DFT results

According to DFT (PBE), In4NPAs2 (Pm) (-2.4% [010] uniaxial strain) has a V/N of 24.7 Å³/atom.
At the PET-OMAD-S+D3(BJ) (machine-learned potential) level, ordered Hf0.5Zr0.5O2 (Pc) (-1% (001) biaxial strain) shows a V/N of 10.7 Å³/atom.
At the MACE-MPA-0 (machine-learned potential) level, Mn3Ni3SbP2 (P-6) (+1.2% biaxial strain in the (0001) plane) shows a V/N of 13.0 Å³/atom.
According to r2SCAN meta-GGA, Ta6C5 (C2/m) has a V/N of 12.0 Å³/atom.
According to rigid-ion Morse (force field), tetragonal SrSnO3 (I4/mcm) has a V/N of 13.4 Å³/atom. Measurements on SrSnO3 (Pnma) find a volume of 13.07 Å³/atom (diffraction).
At the DFT (PBE) level, Sr2ZrRuO6 (I4/m) shows a V/N of 13.3 Å³/atom.
At the PBE+D3 level, argutite (GeO2) (P = 5 GPa) shows a V/N of 9.5 Å³/atom. As measured, GeO2 (P42/mnm) at ambient pressure has a volume of 9.22 Å³/atom (diffraction).
At the LAK level, Cs2AgScCl6 (Fm-3m) shows a V/N of 29.3 Å³/atom.
According to DFT (PBE), SnC (P3m1) has a V/N of 16.4 Å³/atom.
At the DFT (PBEsol) level, GeSi5 (C2/m) shows a V/N of 20.5 Å³/atom.
According to PET-OMat-S (machine-learned potential), beta-cristobalite SiO2 (I-42d) (P = 2.5 GPa) has a V/N of 14.2 Å³/atom. When SiO2 (P3221) at ambient pressure is measured, the volume is 13.03 Å³/atom (diffraction).
According to SevenNet-0 (machine-learned potential), ScInAlN3 (I4mm) has a V/N of 11.2 Å³/atom.
According to DFT (PBE), beta-Si3N4 has a V/N of 10.7 Å³/atom. In experiments on Si3N4 (P63/m), the volume is 10.39 Å³/atom (200 K, diffraction).
According to DFT-LDA, zinc blende InN (P = 3 GPa) has a V/N of 15.0 Å³/atom. Measurements on InN (P63mc) at ambient pressure find a volume of 15.39 Å³/atom (diffraction).
At the MACE-MPA-0 (machine-learned potential) level, RuMnCoSi (F-43m) shows a V/N of 12.2 Å³/atom.
At the rev-vdW-DF2 level, NbPBr (P3m1) shows a V/N of 21.6 Å³/atom.
At the r2SCAN+rVV10 level, TaMoS4 (P-6m2) (+1.5% (0001) biaxial strain) shows a V/N of 19.3 Å³/atom.
According to r2SCAN meta-GGA, HfNbAlC (P-3m1) has a V/N of 15.5 Å³/atom.
According to DFT (PBE), body-centered cubic Mo (initial structure: BCC) has a V/N of 15.8 Å³/atom. As measured, it has a volume of 15.59 Å³/atom (diffraction).
According to DFT (PBEsol), cubic TiC (P = 9 GPa) has a V/N of 9.6 Å³/atom. Experimentally, TiC (Fm-3m) at ambient pressure has a volume of 10.13 Å³/atom (diffraction).
At the MACE-MPA-0 (machine-learned potential) level, NbRuN2 (P-6) shows a V/N of 11.0 Å³/atom.
At the PET-MAD-S 1.6 (machine-learned potential) level, shandite-type Pd3Pb2S2 shows a V/N of 20.9 Å³/atom.
At the DFT (PBE) level, CoNi3Si4 (R3) (+1.5% (0001) biaxial strain) shows a V/N of 11.5 Å³/atom.
At the r2SCAN meta-GGA level, TaWNi6 (P-6m2) (-0.8% (0001) biaxial strain) shows a V/N of 11.7 Å³/atom.